compound & symmetry & theory & E_form [eV atom⁻¹] & experiment \\
\hline
calcium ferrite-type strontium indium oxide & - & r2SCAN & -2.24 & - \\
CsAg₃Te₂ & C2/m, No. 12 & r²SCAN+rVV10 & -0.48 & - \\
Ru₂AlSi & Fm-3m, No. 225 & r2SCAN & -0.76 & - \\
RbPd₂Se₃ & R-3m, No. 166 & r²SCAN+rVV10 & -0.69 & - \\
BaMn₂Sb₂ & P-3m1, No. 164 & r2SCAN & -0.70 & - \\
thallium tetrachloroaurate & I4₁/a, No. 88 & r²SCAN+rVV10 & -0.74 & - \\
Ca₃In₂P₄ & Pnnm, No. 58 & r2SCAN & -1.02 & - \\
CaMnZnAs₂ & P3m1, No. 156 & r2SCAN & -0.86 & - \\
lutetium monosilicide & Cmcm, No. 63 & r2SCAN & -0.85 & - \\
Bi2Po2Te & P-3m1 & rev-vdW-DF2 & -0.17 & - \\
Ra3Co(CN)3 & P63/m & r2SCAN & -0.62 & - \\
Pd₂TeCl₂ & Ibam, No. 72 & PBE & -0.47 & - \\
Li3CoF5 & P-1 & r²SCAN+U & -2.87 & - \\
Ce₃SnC & Pm-3m, No. 221 & r²SCAN+rVV10 & -0.60 & - \\
orthorhombic zinc(II) chloride & - & r²SCAN+D4 & -1.42 & formation enthalpy -415.1 kJ/mol (at 298 K) \\
K3Be2F7 & P21/c & r²SCAN+rVV10 & -3.35 & - \\
NaLiCd₂ & P4/mmm, No. 123 & r2SCAN & -0.14 & - \\
Hf₂MoGe₂ & P4/mbm, No. 127 & r2SCAN & -0.68 & - \\
Sr₂PbSe₂S & Imm2, No. 44 & r²SCAN+rVV10 & -1.83 & - \\
ThFe₃Ni₂ & P6/mmm, No. 191 & r2SCAN & -0.11 & - \\
KNaTeO₃ & R3, No. 146 & r²SCAN+rVV10 & -1.61 & - \\
SrTl4 & I4/mmm & r2SCAN & -0.20 & - \\
Sr₂Mg₁₁Cd₆ & R-3m, No. 166 & r2SCAN & -0.15 & - \\
CsLaO2 & P63/mmc & r2SCAN & -2.80 & - \\